Computed values

Compound, Space group, Theory, Result, experiment
MgZn3Te4, P-43m, hybrid DFT (HSE06), calculated minimum direct band gap 2.266 eV; m_h* (harmonic average over directions) 0.274 m_e; modulus of rigidity (Hill average) 20.42 GPa; aggregate Young's modulus Y (VRH) 53.13 GPa; C11 62.45 GPa; C12 35.55 GPa, "MgZn3Te4 (alloy, F-43m): band gap = 2.4 eV (UV-vis-NIR transmittance)"
Br (elemental bromine), C2/m, r2SCAN+D3(BJ), crystallographic density D_x 3.930 g/cm3; mean distance to the closest neighbouring atom 2.318 angstrom; lattice parameter along the a axis 7.061 angstrom; cell length b 4.057 angstrom; lattice constant c 5.256 angstrom; average first-shell bond length around the Br site 2.318 angstrom, "Br2 (solid, Cmce): density = 4.05 g/cm³ (solid)"
TiMoCo10, R-3, SevenNet-l3i5 (machine-learned potential), bulk modulus 195 GPa, -
Ir2Ni, Cmcm, hybrid DFT (HSE06), Debye temperature derived from elastic moduli 427.4 K, -